Calculations on NbSi (Cmmm, No. 65) with DFT-PBEsol yield a density of electronic states g(E) within roughly 0.2 eV on either side of the Fermi level of 0.518 states/eV per atom and a Fermi-surface average of v_F of 7.208 10⁵ m/s.
Calculations on W3N8 (Cmmm) with PET-OMAD-S (machine-learned potential) yield a volume of 12 Å³ per atom.
Calculations on Y₂Sc₃In₂N₇ (R3m, No. 160) (+0.5% biaxial strain in the (0001) plane) with PET-OMat-S+D3(BJ) (machine-learned potential) yield a volume of 13 Å³ per atom.
Calculations on La₂LuAlO₆ (R3̄, No. 148) with SevenNet-l3i5 (machine-learned potential) yield a volume of 13 Å³ per atom.
Experiment gives unstrained In6WO12 (R-3) a volume of 12.19 Å³/atom (diffraction). Calculations on In₆WO₁₂ (R3̄, No. 148) (+0.75% biaxial strain in the (0001) plane) with MACE-MPA-0 (machine-learned potential) yield a volume of 13 Å³ per atom.
Calculations on BN (F4̄3m, No. 216) with DFT-PBEsol (remark: doubtful: it includes the strain energy of another functional's geometry) yield a ΔE (vs. P63/mmc phase) of -35.33 meV atom⁻¹.
With optB88-vdW, we obtain for Ru₂PtNi (P3m1, No. 156) (remark: doubtful: the k-mesh, or the interpolation on it, may be too coarse) a density of electronic states g(E) within roughly 0.2 eV on either side of the Fermi level of 1.336 states/eV per atom.
With GFN1-xTB (tight binding), we obtain for In₄P₂AsSb (P4̄m2, No. 115) (+1.5% biaxial strain in the (001) plane, other dimensions held) (remark: without LO-TO splitting) a highest optical phonon frequency at Γ of 317 cm^-1.
With DFT-PBE, we obtain for TiAlP₂ (P4̄m2, No. 115) a formation energy per atom of -0.5 eV atom⁻¹.
With PW91, we obtain for TiMoAl2 (P4/mmm) (remark: doubtful) a Fermi-surface average of v_F of 2.964 10⁵ m/s.
Calculations on NaCrSe2 (R-3m) with PET-OMat-S (machine-learned potential) yield a lowest optical phonon frequency at Γ (imaginary shown as negative) of 117.3 cm^-1.
Calculations on SrFePbBi (I4/mmm, No. 139) with PW91 (remark: not the ground state) yield a net spin moment of 0.6 μB/atom.
With PET-OMat-S (machine-learned potential), we obtain for Cd2HgTe3 (I-4m2) a VRH shear modulus G of 12.83 GPa, a modulus of elasticity (Hill average) of 34.09 GPa, an elastic tensor component C11 of 54.44 GPa, an elastic tensor component C12 of 17.09 GPa, an elastic tensor component C13 of 28.39 GPa and an elastic tensor component C33 of 42.77 GPa.
In experiments on NiF2 (P42/mnm), the ordered moment is 2 μB (rutile, for Ni). Calculations on rutile-type NiF₂ with PW91 yield a largest single-site spin moment (m_max) of 1.628 μB.
Calculations on an atomically thin sheet of ordered Sn₀.₂₅Ge₀.₇₅Se with PBE+SOC yield an average electron effective mass of 0.20 mₑ.
Calculations on Ni₃Sn₂Sb₂ (C2/m, No. 12) with DFT (r2SCAN) yield a volume of 18 Å³ per atom.